First-principles data

r²SCAN gives orthorhombic Ni<sub>2</sub>FeMn (Pmmm, no. 47) a density of states within about 0.4 eV of the Fermi level of 0.563 states/eV per atom and a largest spin moment on one atom of 3.350 μB.
CHGNet 0.3.0 (machine-learned potential) gives a free-standing 2D crystal of GeSSe (-1.2% uniaxial strain in its plane, at right angles to a shortest lattice vector) a lowest optical phonon at the zone centre (negative if imaginary) of 94.27 cm⁻¹.
PBEsol predicts that trigonal NbTaSi<sub>2</sub>C<sub>4</sub> (P3m1, no. 156) (P3m1 order with 10% unlike pairs) has a density of 6.470 g/cm³, a mean distance to the nearest neighbour of 1.962 Å, a lattice constant a of 3.208 Å and a lattice constant c of 21.77 Å.
PBE+U gives trigonal NiAgMgF<sub>6</sub> (P-31c, no. 163) a lattice constant a of 5.324 Å and a lattice constant c of 9.033 Å.
PBE gives cubic NiIrSi (F-43m, no. 216) (remark: without LO-TO splitting) a top optical phonon of 258 cm-1.
PBEsol predicts that rhombohedral silver chromium disulfide (R3m, no. 160) has a volume of 17.4 Å³/atom. Experimentally, AgCrS2 (R3m) has a volume of 17.93 Å³/atom (4 K, diffraction).
HSE06@PBE gives Zn2Sn2P3As (C2) (-1% biaxial strain in the (010) plane) a calculated band gap of 1.40 eV.
PBEsol predicts that rhombohedral AlInO<sub>3</sub> (R3c, no. 161) (+2.25% biaxial strain in the (0001) plane) (remark: without LO-TO splitting) has a top optical phonon of 645 cm-1.
PBEsol predicts that delafossite PdCoO2 (R-3m) (remark: doubtful) has a density of states within about 0.2 eV of the Fermi level of 0.154 states/eV per atom and a mean Fermi velocity of 5.387 10⁵ m/s.
PBE+U gives monoclinic NiNaCsO<sub>2</sub> (C2/m, no. 12) an energy of formation of -1.21 eV/atom.
PBE predicts that cubic silver metaphosphate (Fd-3m, no. 227) has a volume of 10.0 Å³/atom. As measured, AgPO3 (P21/c) has a volume of 13.11 Å³/atom (diffraction).
PBE predicts that tetragonal Li<sub>6</sub>O<sub>2</sub>ClBr (P4/mmm, no. 123) (+2.4% uniaxial strain along [001]) has a calculated smallest direct gap of 4.514 eV.